At the DFT (r2SCAN) level, potassium metaarsenate (R-3, No. 148) (remark: without LO-TO splitting) shows a top optical phonon of 743 cm-1.

At the PBEsol+D4 level, GaAlSb2 (P2/m) shows an energy of formation of 0.0 eV/atom.

According to hybrid DFT (HSE06), Au1 Nd2 Si2 Zn1 (P-6m2, No. 187) has a net moment of 1.2 μB/atom.

At the HISS level, body-centered cubic elemental sodium (-1.5% biaxial strain in the (111) plane) (remark: doubtful: the k-mesh, or the interpolation on it, may be too coarse) shows a volume of 38 Å³/atom. Experimentally, unstrained Na (Im-3m) has a volume of 37.71 Å³/atom (5 K, diffraction).

At the r2SCAN+SOC level, Sr2CdAu (Amm2) shows an energy of formation of -0.6 eV/atom.

At the PET-MAD-S 1.6 (machine-learned potential) level, Ga1 Nb1 (Cmmm, No. 65) (remark: doubtful: it relaxed to a cell whose proportions differ from the given one's by over 8%) shows an energy of formation of -0.3 eV/atom.

At the DFT (PBEsol) level, C1 N1 Nb1 Zr1 (R3m, No. 160) shows a density of states within about 0.2 eV of the Fermi level of 0.329 states/eV per atom and a mean Fermi velocity of 6.791 10⁵ m/s.

According to DFT (LDA), ordered CdS<sub>0.25</sub>Se<sub>0.25</sub>Te<sub>0.5</sub> (R3m, No. 160) (-1% biaxial strain in the (0001) plane) has a volume of 29 Å³/atom.

At the r2SCAN+D3(BJ) level, Mo1 Re1 S4 (Amm2, No. 38) shows a volume of 18 Å³/atom.

At the AM05 level, Hf1 Mo4 Ta1 (P-3m1, No. 164) shows a density of states within about 0.2 eV of the Fermi level of 0.709 states/eV per atom.

At the DFT (r2SCAN) level, Ni1 Sb1 Sn1 (R-3m, No. 166) shows an energy of formation of -0.1 eV/atom.

According to hybrid DFT (HSE06), Al7P2Sb5 (R3m) (on the lattice of Ga7P2Sb5) has a calculated smallest direct gap of 0.957 eV.